First-principles data

In the lab, Pt2 Sc1 Sn1 (Fm-3m) shows a volume of 17.28 Å³/atom (diffraction). Within LDA, cubic Pt2 Sc1 Sn1 (space group Fm-3m, #225) is found to have a volume of 16.9 Å³ per atom.